| formula | space group | system | theory | result | observed |
|---|---|---|---|---|---|
| TaCr2Mn | F-43m | - | DFT (PBEsol) | average volume per atom 12.5 Å3/atom | - |
| Ba3 Hf3 P1 Sb5 | Cm | - | DFT (r2SCAN) | mean interatomic distance between phosphorus and its 3 nearest neighbouring atoms 2.672 Å; mean interatomic distance between antimony and its 3 nearest neighbouring atoms 2.969 Å | - |
| As1 B2 P1 | P-4m2 | - | TM | computed band-gap energy 1.01 eV | - |
| Ge5 Si2 Sn1 | Cmm2 | +3% (001) biaxial strain | DFT (r2SCAN) | unit cell dimension a 8.333 Å; cell length b 8.354 Å; lattice parameter c 5.601 Å; crystal density 4.583 g cm⁻³; mean distance to the closest neighbouring atom 2.489 Å; shortest Ge–neighbor distance in the first coordination shell 2.462 Å | - |
| sodium yttrium fluoride | P4/mmm | - | DFT (PBEsol) | average volume per atom 13.0 Å3/atom | - |
| silver aluminate | P6_3/mmc | - | PET-OMAD-S (machine-learned potential) | average lattice thermal conductivity at 300 K 39.16 W/m·K; κL (⊥ c, 300 K) 42.20 W/m·K; κL,c(300 K) 33.06 W/m·K; direction-averaged lattice contribution to the thermal conductivity at 300 K with every element isotopically pure 39.61 W/m·K | - |
| thallium copper indium chloride (TlCu2InCl6) | R-3 | - | PET-OMat-S (machine-learned potential) | average volume per atom 28.7 Å3/atom | - |
| silver indium telluride | I-42d | - | PET-MAD-S 1.6 (machine-learned potential) | average lattice thermal conductivity at 300 K 1.675 W/m·K; κL (⊥ c, 300 K) 1.663 W/m·K; κL,c(300 K) 1.700 W/m·K; direction-averaged lattice contribution to the thermal conductivity at 300 K with every element isotopically pure 1.679 W/m·K | thermal conductivity 0.015 W/(cm K), or 1.5 W/(m K) (chalcopyrite), thermal conductivity 2.05 W/(m K) (polycrystal, 295 K, laser flash) |